First-principles data

[DFT (r2SCAN)] SrTl in Pm-3m, +1.2% biaxial strain in the (001) plane: volume = 34 Å³/atom; vs experiment: unstrained SrTl (Pm-3m): volume 32.58 Å³/atom (diffraction)
[DFT (PBE)] Cu3In2ScO6 in C2/m: mean electron effective mass = 0.59 m_e
[DFT (PBEsol)] Mn3Al in I4/mmm, +1% biaxial strain in the (001) plane: lattice constant a = 3.789 Å, lattice constant c = 6.685 Å, density = 6.636 g/cm³, mean distance to the nearest neighbour = 2.526 Å, shortest distance from Al to its first shell of neighbours = 2.526 Å, longest distance from Al to its first shell of neighbours = 2.680 Å
[DFT (PBEsol)] δ2-MoN, -4.5% uniaxial strain along [1-100]: density of states within about 0.2 eV of the Fermi level = 0.501 states/eV per atom, mean Fermi velocity = 6.590 10⁵ m/s
[DFT (PBEsol)] CoPtNi in I4mm (remark: doubtful: it includes the strain energy of another functional's geometry): formation energy = 0.0 eV/atom
[revPBE+D3(BJ)] In2Ga2S3Se in P3m1, +1.5% biaxial strain in the (0001) plane, other dimensions held: theoretical band gap = 0.7 eV
[DFT (PBEsol)] ZrCo6Ge6 in P6/mmm, +0.8% biaxial strain in the (11-20) plane: theoretical band gap = 0.0 eV
[DFT (PBE)] chalcopyrite CuAlS2 in I-42d, on the lattice of CuGaS2: mean electron effective mass = 0.21 m_e; vs experiment: unstrained CuAlS2 (I-42d): electron mass 0.12 m_e (single crystal, exciton reflectivity analysis)
[DFT (PBEsol)] B3AlP2As2 in Cm: lowest optical phonon at the zone centre (negative if imaginary) = 54.88 cm⁻¹
[DFT (PBEsol)] MoSi2-type Hf2Cu, +2.4% uniaxial strain along [001]: lowest optical phonon at the zone centre (negative if imaginary) = 123.0 cm⁻¹
[CHGNet 0.3.0 (machine-learned potential)] CdAs2 in I4_122: lowest optical phonon at the zone centre (negative if imaginary) = 27.13 cm⁻¹
[DFT (PBEsol)] SnSiGe2 in P3m1, -0.75% biaxial strain in the (0001) plane: energy relative to the unstrained cell = 1.500 meV/atom, mean in-plane stress, positive in tension = -1.157 GPa
[DFT (PBE)] Pb4SSeTe2 in Pm, at 0.5 GPa: volume = 39 Å³/atom
[DFT (PBE)] V3Mn2CoC in Fd-3m: lattice constant a = 10.84 Å
[rigid-ion Morse (force field)] Mg6ZnO7 in R-3m, +2.4% biaxial strain in the (0001) plane: energy relative to the unstrained cell = 11.23 meV/atom, mean in-plane stress, positive in tension = 7.614 GPa
[PET-OMat-S (machine-learned potential)] Au7In3 in C2: lowest optical phonon at the zone centre (negative if imaginary) = 12.90 cm⁻¹
[DFT (PBEsol)] LiBiO3 in R-3c, on the lattice of LiNbO3: mean electron effective mass = 0.57 m_e
[HSE06@PBE] MgZnO2 in R-3m, -1.5% uniaxial strain along [0001]: theoretical band gap = 4.6 eV; vs experiment: Mg0.5Zn0.5O (alloy): band gap 4.5 eV (film)
[DFT (r2SCAN)] Co2AgCu3 in Pm, on the lattice of Pt2AgCu3: density of states within about 0.2 eV of the Fermi level = 0.502 states/eV per atom, spin polarisation near the Fermi level = -43.75 %, largest spin moment on one atom = 2.047 μB
[DFT (PBEsol)] Hf2Ti3CN4 in R-3m: density of states within about 0.2 eV of the Fermi level = 0.360 states/eV per atom
[SCAN] CoNi2Si6 in P-3m1, +1% biaxial strain in the (0001) plane: density of states within about 0.2 eV of the Fermi level = 0.177 states/eV per atom
[DFT-LDA] FeCoPt2B4 in Pm: theoretical band gap = 0.0 eV
[PET-OMat-S (machine-learned potential)] Ta2O5 in I4/mmm, at 7.5 GPa: volume = 18 Å³/atom; vs experiment: Ta2O5 (Pmmm) at ambient pressure: volume 12.73 Å³/atom (diffraction)
[DFT (PBE)] S in P3_121: density = 1.565 g/cm³, mean distance to the nearest neighbour = 2.071 Å, lattice constant c = 4.407 Å, mean distance from the S site to its 2 nearest neighbours = 2.071 Å; vs experiment: S (S8 molecular solid, Fddd): density 2.07 g/cm³ (298 K)